DFT-PBEsol gives Heusler Co2FeSn (space group Fm-3m) a mean atomic volume of 13 Å3/atom.
DFT-PBEsol predicts that C15 MgZn2 (space group Fd-3m) has a mean atomic volume of 16 Å3/atom. When MgZn2 (P63/mmc) is measured, the volume is 16.23 Å³/atom (diffraction).